When In substituting for V in LaVO4 [P21/c] (12.5% In) is calculated with HSE06, the length of lattice vector a is 6.848 angstrom, the lattice parameter b is 7.281 angstrom, the c-axis length is 8.399 angstrom, the avg. dopant–NN distance (4 neighbors) is 2.056 angstrom and the volume change per atom is 2.070 %.

We ran PBEsol on InPS [P21/m] and found that its length of lattice vector a is 3.914 angstrom, its lattice parameter b is 3.669 angstrom, its c-axis length is 8.354 angstrom, its ρ_calc is 4.934 g/cm^3, its average nearest-neighbor distance is 2.502 angstrom and its mean interatomic distance between phosphorus and its 3 nearest neighbouring atoms is 2.410 angstrom.

When nickel at the silicon position in Mg2O4Si [P-3m1] (site fraction 1/6) is calculated with r2SCAN, the length of lattice vector a is 5.945 angstrom, the c-axis length is 4.804 angstrom, the avg. dopant–NN distance (4 neighbors) is 1.807 angstrom and the volume change per atom is 0.787 %.

We ran HSE06 on Ge substituting for Mg in MgAl2O4 [Cmcm] (1 in 6) and found that its length of lattice vector a is 2.799 angstrom, its lattice parameter b is 9.213 angstrom, its c-axis length is 9.444 angstrom, its avg. dopant–NN distance (6 neighbors) is 2.283 angstrom and its volume change per atom is 2.491 %.

When ordered Cd0.6Hg0.4S0.8Te0.2 [Imm2] is calculated with HSE06, the length of lattice vector a is 4.280 angstrom, the lattice parameter b is 4.285 angstrom, the c-axis length is 29.91 angstrom, the ρ_calc is 6.020 g/cm^3, the average nearest-neighbor distance is 2.589 angstrom and the closest atom–atom distance is 2.561 angstrom.

We ran r2SCAN on strontium at the lutetium position in LiLuNiSn [F-43m] (site fraction 1/8) and found that its length of lattice vector a is 6.474 angstrom, its avg. dopant–NN distance (8 neighbors) is 2.875 angstrom and its volume change per atom is 2.552 %.

When BaCa3Al8 [P3m1] is calculated with r2SCAN, the length of lattice vector a is 5.779 angstrom and the c-axis length is 9.306 angstrom.

We ran r2SCAN on N4V3W3 [P4mm] and found that its length of lattice vector a is 2.897 angstrom and its c-axis length is 12.38 angstrom.

We ran r2SCAN on Cl substituting for Te (next to 3 Cd and 1 Zn) in Cd4ZnTe5 [I-4] (1 in 15) and found that its length of lattice vector a is 10.22 angstrom, its c-axis length is 6.481 angstrom, its avg. dopant–NN distance (4 neighbors) is 2.790 angstrom and its volume change per atom is 0.188 %.

We ran r²SCAN+D3(BJ) on TiSe3 [P21/m] and found that its length of lattice vector a is 5.309 angstrom, its lattice parameter b is 3.548 angstrom, its c-axis length is 9.240 angstrom, its ρ_calc is 5.485 g/cm^3, its average nearest-neighbor distance is 2.452 angstrom and its β (conventional cell) is 97.72 °.

When beryllium at the tin position in 2H-S2Sn (site fraction 1/9) is calculated with r²SCAN+D3(BJ), the length of lattice vector a is 3.651 angstrom, the c-axis length is 5.666 angstrom, the avg. dopant–NN distance (6 neighbors) is 2.404 angstrom and the volume change per atom is -5.241 %.

We ran r2SCAN on NSeTi3 [Cmcm] and found that its length of lattice vector a is 3.244 angstrom, its lattice parameter b is 10.58 angstrom and its c-axis length is 7.811 angstrom.

We ran r2SCAN on cadmium at the zinc position in O6PtSr3Zn [R-3c] (site fraction 1/4) and found that its length of lattice vector a is 9.613 angstrom, its c-axis length is 11.36 angstrom, its avg. dopant–NN distance (6 neighbors) is 2.319 angstrom and its volume change per atom is 1.240 %.

When ruthenium at the vanadium position in Hf3N6Ti2V [P3m1] (site fraction 1/4) is calculated with PBEsol, the length of lattice vector a is 3.092 angstrom, the c-axis length is 14.92 angstrom, the avg. dopant–NN distance (6 neighbors) is 2.131 angstrom and the volume change per atom is 0.689 %.

We ran HSE06 on Al2Ti2GeO9 [C2/m] and found that its length of lattice vector a is 14.90 angstrom, its lattice parameter b is 5.649 angstrom, its c-axis length is 7.265 angstrom and its β (conventional cell) is 111.4 °.

We ran r2SCAN on oxygen at the nitrogen position in Ca3N [P63/mcm] (site fraction 1/6) and found that its length of lattice vector a is 6.573 angstrom, its c-axis length is 6.236 angstrom, its avg. dopant–NN distance (6 neighbors) is 2.426 angstrom and its volume change per atom is -1.213 %.

When arsenic at the sulfur position in FGdS [P4/nmm] (site fraction 1/8) is calculated with PBEsol, the length of lattice vector a is 3.800 angstrom, the c-axis length is 6.865 angstrom, the avg. dopant–NN distance (13 neighbors) is 3.086 angstrom and the volume change per atom is 1.334 %.

When Sc substituting for Ca in Sr3Ca3SnS8 [R-3m] (1 in 6) is calculated with r2SCAN, the length of lattice vector a is 8.098 angstrom, the c-axis length is 20.40 angstrom, the avg. dopant–NN distance (6 neighbors) is 2.686 angstrom and the volume change per atom is -2.009 %.

When tantalum at the hafnium position in Ba2HfSe4 [P21/m] (site fraction 1/4) is calculated with r2SCAN, the length of lattice vector a is 7.422 angstrom, the lattice parameter b is 7.280 angstrom, the c-axis length is 9.184 angstrom, the avg. dopant–NN distance (4 neighbors) is 2.443 angstrom and the volume change per atom is -0.853 %.

When Cl substituting for F in BaRhF6 [R-3m] (1 in 18) is calculated with r2SCAN, the length of lattice vector a is 7.721 angstrom, the c-axis length is 7.256 angstrom, the average nearest-neighbor distance at the doped site is 2.191 angstrom and the volume change per atom is 5.120 %.

When tin at the silicon position in CuO3Si [Pmma] (x_Sn = 12.5%) is calculated with r²SCAN+rVV10 (remark: not the ground state), the length of lattice vector a is 8.312 angstrom, the lattice parameter b is 2.872 angstrom, the c-axis length is 4.765 angstrom, the avg. dopant–NN distance (4 neighbors) is 1.945 angstrom and the volume change per atom is 1.524 %.

We ran HSE06 on copper at the gallium position (site 2 of 3) in Ga7Te10 [R32] (site fraction 1/14) and found that its length of lattice vector a is 14.76 angstrom, its c-axis length is 17.80 angstrom, its avg. dopant–NN distance (4 neighbors) is 2.625 angstrom and its volume change per atom is 0.691 %.

When nitrogen at the boron position in BPt2Sr [P3212] (site fraction 1/9) is calculated with r2SCAN, the length of lattice vector a is 5.634 angstrom, the c-axis length is 7.579 angstrom, the avg. dopant–NN distance (4 neighbors) is 2.140 angstrom and the volume change per atom is -0.269 %.

When Nb5Te4 [I4/m] is calculated with PBEsol, the length of lattice vector a is 10.28 angstrom and the c-axis length is 3.628 angstrom. Measurements on Nb5Te4 (I4/m) find a = 10.231, c = 3.719 Å (diffraction).